First-principles data

DFT-r2SCAN gives Ba1 Mg2 S3 (space group No. 71) a phononic thermal conductivity κ_ph parallel to the crystallographic a axis at 300 K from the BTE at the r2SCAN level of 3.19 W/(m·K), a lattice thermal conductivity along the b axis at 300 K (BTE, r2SCAN) of 4.27 W/(m·K), a c-axis lattice thermal conductivity at 300 K from the Boltzmann transport equation with r2SCAN of 2.71 W/(m·K), a Λ_50 at 300 K (phonon BTE, r2SCAN) of 7.7 nm, an isotropic average of the lattice thermal conductivity tensor at 300 K without isotopic disorder (phonon Boltzmann equation, r2SCAN meta-GGA) of 3.44 W/(m·K) and a 4ph scattering rate Γ_4ph normalised by the total rate for heat-carrying modes at 300 K (BTE with r2SCAN force constants) of 9.7 %.
r2SCAN+rVV10 gives Cd3 Mg1 Se4 (space group No. 215) a phononic thermal conductivity κ_ph parallel to the crystallographic a axis at 300 K from the BTE at the r2SCAN level of 4.73 W/(m·K), a lattice thermal conductivity along the b axis at 300 K (BTE, r2SCAN) of 4.73 W/(m·K), a c-axis lattice thermal conductivity at 300 K from the Boltzmann transport equation with r2SCAN of 4.73 W/(m·K), a Λ_50 at 300 K (phonon BTE, r2SCAN) of 100.6 nm, an isotropic average of the lattice thermal conductivity tensor at 300 K without isotopic disorder (phonon Boltzmann equation, r2SCAN meta-GGA) of 4.80 W/(m·K) and a 4ph scattering rate Γ_4ph normalised by the total rate for heat-carrying modes at 300 K (BTE with r2SCAN force constants) of 25.5 %.
DFT-r2SCAN predicts that Mo1 N4 Sr3 (space group No. 15) has a phononic thermal conductivity κ_ph parallel to the crystallographic a axis at 300 K from the BTE at the r2SCAN level of 1.67 W/(m·K), a lattice thermal conductivity along the b axis at 300 K (BTE, r2SCAN) of 1.62 W/(m·K), a c-axis lattice thermal conductivity at 300 K from the Boltzmann transport equation with r2SCAN of 2.08 W/(m·K), a Λ_50 at 300 K (phonon BTE, r2SCAN) of 36.8 nm, an isotropic average of the lattice thermal conductivity tensor at 300 K without isotopic disorder (phonon Boltzmann equation, r2SCAN meta-GGA) of 1.79 W/(m·K) and a 4ph scattering rate Γ_4ph normalised by the total rate for heat-carrying modes at 300 K (BTE with r2SCAN force constants) of 8.2 %.
r2SCAN+rVV10 predicts that Au1 Cu1 Mg1 Si1 Te4 (space group No. 82) has a phononic thermal conductivity κ_ph parallel to the crystallographic a axis at 300 K from the BTE at the r2SCAN level of 0.63 W/(m·K), a lattice thermal conductivity along the b axis at 300 K (BTE, r2SCAN) of 0.63 W/(m·K), a c-axis lattice thermal conductivity at 300 K from the Boltzmann transport equation with r2SCAN of 0.35 W/(m·K), a Λ_50 at 300 K (phonon BTE, r2SCAN) of 4.2 nm, an isotropic average of the lattice thermal conductivity tensor at 300 K without isotopic disorder (phonon Boltzmann equation, r2SCAN meta-GGA) of 0.56 W/(m·K) and a 4ph scattering rate Γ_4ph normalised by the total rate for heat-carrying modes at 300 K (BTE with r2SCAN force constants) of 23.8 %.
DFT-r2SCAN gives YMoN2 (space group Pnma) (remark: without scattering by electrons; metallic, and in good metals electrons carry most of the heat; the lattice part leaves out scattering by electrons, so may be too high) a phononic thermal conductivity κ_ph parallel to the crystallographic a axis at 300 K from the BTE at the r2SCAN level of 21.21 W/(m·K), a lattice thermal conductivity along the b axis at 300 K (BTE, r2SCAN) of 32.87 W/(m·K), a c-axis lattice thermal conductivity at 300 K from the Boltzmann transport equation with r2SCAN of 18.67 W/(m·K), an isotropic average of the lattice thermal conductivity tensor at 300 K without isotopic disorder (phonon Boltzmann equation, r2SCAN meta-GGA) of 25.67 W/(m·K) and a r2SCAN Boltzmann-transport lattice thermal conductivity κ_l along the best-conducting direction at 300 K of 32.87 W/(m·K).
DFT-r2SCAN gives CaGe4O9 (space group C2) a phononic thermal conductivity κ_ph parallel to the crystallographic a axis at 300 K from the BTE at the r2SCAN level of 4.16 W/(m·K), a lattice thermal conductivity along the b axis at 300 K (BTE, r2SCAN) of 3.13 W/(m·K), a c-axis lattice thermal conductivity at 300 K from the Boltzmann transport equation with r2SCAN of 7.72 W/(m·K), a Λ_50 at 300 K (phonon BTE, r2SCAN) of 24.6 nm, an isotropic average of the lattice thermal conductivity tensor at 300 K without isotopic disorder (phonon Boltzmann equation, r2SCAN meta-GGA) of 4.80 W/(m·K) and a 4ph scattering rate Γ_4ph normalised by the total rate for heat-carrying modes at 300 K (BTE with r2SCAN force constants) of 5.3 %.
DFT-r2SCAN predicts that KY(SeO3)2 (space group Pnma) has a phononic thermal conductivity κ_ph parallel to the crystallographic a axis at 300 K from the BTE at the r2SCAN level of 0.75 W/(m·K), a lattice thermal conductivity along the b axis at 300 K (BTE, r2SCAN) of 1.65 W/(m·K), a c-axis lattice thermal conductivity at 300 K from the Boltzmann transport equation with r2SCAN of 0.87 W/(m·K), a Λ_50 at 300 K (phonon BTE, r2SCAN) of 7.6 nm, an isotropic average of the lattice thermal conductivity tensor at 300 K without isotopic disorder (phonon Boltzmann equation, r2SCAN meta-GGA) of 1.09 W/(m·K) and a 4ph scattering rate Γ_4ph normalised by the total rate for heat-carrying modes at 300 K (BTE with r2SCAN force constants) of 25.3 %.
r2SCAN+rVV10 predicts that Mo2 Se3 Te1 (space group No. 156) has a phononic thermal conductivity κ_ph parallel to the crystallographic a axis at 300 K from the BTE at the r2SCAN level of 38.58 W/(m·K), a lattice thermal conductivity along the b axis at 300 K (BTE, r2SCAN) of 38.58 W/(m·K), a c-axis lattice thermal conductivity at 300 K from the Boltzmann transport equation with r2SCAN of 1.74 W/(m·K), a Λ_50 at 300 K (phonon BTE, r2SCAN) of 110.8 nm, an isotropic average of the lattice thermal conductivity tensor at 300 K without isotopic disorder (phonon Boltzmann equation, r2SCAN meta-GGA) of 28.40 W/(m·K) and a 4ph scattering rate Γ_4ph normalised by the total rate for heat-carrying modes at 300 K (BTE with r2SCAN force constants) of 2.4 %.
DFT-r2SCAN gives chalcopyrite BeGeP₂ a phononic thermal conductivity κ_ph parallel to the crystallographic a axis at 300 K from the BTE at the r2SCAN level of 66.38 W/(m·K), a lattice thermal conductivity along the b axis at 300 K (BTE, r2SCAN) of 66.38 W/(m·K), a c-axis lattice thermal conductivity at 300 K from the Boltzmann transport equation with r2SCAN of 69.99 W/(m·K), a Λ_50 at 300 K (phonon BTE, r2SCAN) of 520.1 nm, an isotropic average of the lattice thermal conductivity tensor at 300 K without isotopic disorder (phonon Boltzmann equation, r2SCAN meta-GGA) of 80.74 W/(m·K) and a 4ph scattering rate Γ_4ph normalised by the total rate for heat-carrying modes at 300 K (BTE with r2SCAN force constants) of 5.4 %.
r2SCAN+rVV10 gives ZrSnSe4 (space group Imm2) a phononic thermal conductivity κ_ph parallel to the crystallographic a axis at 300 K from the BTE at the r2SCAN level of 5.27 W/(m·K), a Λ_50 at 300 K (phonon BTE, r2SCAN) of 29.8 nm, an isotropic average of the lattice thermal conductivity tensor at 300 K without isotopic disorder (phonon Boltzmann equation, r2SCAN meta-GGA) of 3.13 W/(m·K), a 4ph scattering rate Γ_4ph normalised by the total rate for heat-carrying modes at 300 K (BTE with r2SCAN force constants) of 10.7 % and a r2SCAN Boltzmann-transport lattice thermal conductivity κ_l along the best-conducting direction at 300 K of 5.27 W/(m·K).
DFT-r2SCAN predicts that orthorhombic LiGaS₂ has a phononic thermal conductivity κ_ph parallel to the crystallographic a axis at 300 K from the BTE at the r2SCAN level of 11.66 W/(m·K), a lattice thermal conductivity along the b axis at 300 K (BTE, r2SCAN) of 10.68 W/(m·K), a c-axis lattice thermal conductivity at 300 K from the Boltzmann transport equation with r2SCAN of 13.44 W/(m·K), a Λ_50 at 300 K (phonon BTE, r2SCAN) of 97.9 nm, an isotropic average of the lattice thermal conductivity tensor at 300 K without isotopic disorder (phonon Boltzmann equation, r2SCAN meta-GGA) of 12.20 W/(m·K) and a 4ph scattering rate Γ_4ph normalised by the total rate for heat-carrying modes at 300 K (BTE with r2SCAN force constants) of 11.0 %. When it is measured, the thermal conductivity is 10.06 W/(m K) (along c, 296.6 K, laser flash).
DFT-r2SCAN gives Ca1 Cd2 O3 (space group No. 71) a phononic thermal conductivity κ_ph parallel to the crystallographic a axis at 300 K from the BTE at the r2SCAN level of 9.54 W/(m·K), a lattice thermal conductivity along the b axis at 300 K (BTE, r2SCAN) of 8.79 W/(m·K), a c-axis lattice thermal conductivity at 300 K from the Boltzmann transport equation with r2SCAN of 7.98 W/(m·K), a Λ_50 at 300 K (phonon BTE, r2SCAN) of 131.4 nm, an isotropic average of the lattice thermal conductivity tensor at 300 K without isotopic disorder (phonon Boltzmann equation, r2SCAN meta-GGA) of 8.85 W/(m·K) and a 4ph scattering rate Γ_4ph normalised by the total rate for heat-carrying modes at 300 K (BTE with r2SCAN force constants) of 14.7 %.